Simulation summary

## LuAlTa2O8 [Imm2], on the lattice of ScAlTa2O8
DFT (LDA) results
calculated lowest direct band-gap energy E_dir: 2.774 eV

## WMoTeS2Se [#6]
rVV10 results
remark: doubtful: it relaxed to a cell whose proportions differ from the given one's by over 8%
ΔE_f: -0.60 eV atom⁻¹

## Ba2AgSbO6 [#87]
SevenNet-l3i5 (machine-learned potential) results
volume per atom: 15.4 Å3/atom

## Zr2Ti2Pd3PtSi4 [#42]
DFT-r2SCAN results
electron effective mass m*: 0.97 m_e

## YCoGa2 [#63]
DFT-r2SCAN results
DOS within ~0.2 eV of E_F: 0.766 states/eV per atom

## potassium tetrabromoplatinate [#123]
HSE06@PBE results
calculated band gap: 2.74 eV

## PdTe5 [#10]
DFT-r2SCAN results
wavenumber of the lowest-lying optical phonon at the Brillouin zone centre (negative if imaginary): 50.60 cm-1

## Hg2ZnSeTe2 [#44], pressurized to 1.5 GPa
PET-OMat-S (machine-learned potential) results
volume per atom: 31.1 Å3/atom

## AuCuCoSn [#156], pressurized to 10 GPa
DFT (LDA) results
volume per atom: 15.1 Å3/atom

## copper aluminum sulfide [#194]
r2SCAN+D3(BJ)-ATM results
volume per atom: 18.3 Å3/atom
experiment: CuAlS2 (I-42d): volume 18.57 Å³/atom (diffraction)

## ZnCd2STe2 [#156]
PBEsol+SOC results
ΔE_f: -0.38 eV atom⁻¹

## TaNb3Se2 [#99], +1.5% equibiaxial strain in (001)
vdW-DF3-opt2 results
DOS within ~0.2 eV of E_F: 0.579 states/eV per atom
strain energy per atom: 8.338 meV per atom
average in-plane stress (σ_xx + σ_yy)/2 (tensile > 0): 4.856 GPa

## MgCdCu4O6 [#25]
PBEsol+SOC results
DOS within ~0.4 eV of E_F: 0.326 states/eV per atom

## V2B3 [#63], +1% equibiaxial strain in (001)
DFT-PBEsol results
DOS within ~0.2 eV of E_F: 0.395 states/eV per atom
strain energy per atom: 3.475 meV per atom
average in-plane stress (σ_xx + σ_yy)/2 (tensile > 0): 6.649 GPa

## Ta4V3 [P6/mmm]
PET-OMAD-S (machine-learned potential) results
arithmetic mean of the Voigt and Reuss shear moduli: 54.75 GPa
Hill-averaged Young's modulus: 149.0 GPa
elastic stiffness constant C11: 242.9 GPa
elastic stiffness constant C12: 142.5 GPa
elastic stiffness constant C13: 135.5 GPa
elastic stiffness constant C33: 295.2 GPa

## SrNiZnAl2 [#107]
PET-OMat-S (machine-learned potential) results
ΔE_f: -0.33 eV atom⁻¹

## Ta2MoCN2 [#40]
HISS+SOC results
DOS within ~0.4 eV of E_F: 0.130 states/eV per atom

## Sn3C3Si2 [#156]
DFT-r2SCAN results
volume per atom: 16.8 Å3/atom

## Ba3Cd2Sb4 [#12]
DFT-PBEsol results
ΔE_f: -0.80 eV atom⁻¹

## Rh5Ni [#123]
AM05 results
ΔE_f: 0.02 eV atom⁻¹

## HfRu2Ti [P4/mmm]
DFT-PBEsol results
volume per atom: 15.4 Å3/atom

## Pb2ZnO2Br2 [#12]
BEEF-vdW results
ΔE_f: -1.28 eV atom⁻¹

## chalcopyrite magnesium silicon diphosphide, -0.75% [001] uniaxial strain
WC results
strain energy per atom: 0.101 meV per atom
σ_uniaxial (tensile > 0): -0.204 GPa

## MgVO3 [#63]
DFT-HSE06 results
remark: without LO-TO splitting
highest Γ-point phonon frequency: 1021 cm-1

## BeZn2STe2 [#186], +1.5% equibiaxial strain in (11-20)
PET-OMAD-S (machine-learned potential) results
wavenumber of the lowest-lying optical phonon at the Brillouin zone centre (negative if imaginary): 29.55 cm-1

## Mo3Ru [Immm]
HSEsol+SOC results
volume per atom: 14.7 Å3/atom

## MgCdHg2S4 [Pm]
HSEsol results
volume per atom: 24.3 Å3/atom

## Zr3PtPd2Al3 [#189]
DFT-r2SCAN results
ΔE_f: -0.91 eV atom⁻¹

## InB4As2P3 [R3m]
DFT-PBEsol results
volume per atom: 14.7 Å3/atom

## Sb3GaSe2S2Te2 [#8]
rVV10 results
volume per atom: 28.7 Å3/atom

## Ti5TaIr2 [P-4m2]
DFT-PBEsol results
K_0: 196 GPa

## Ba2MgSeO6 [#225]
DFT-HSE06 results
polycrystalline Poisson's ratio ν (Hill average): 0.251
v_L (polycrystal): 6.081 km/s
polycrystalline shear wave velocity: 3.507 km/s
θ_D^el: 499.1 K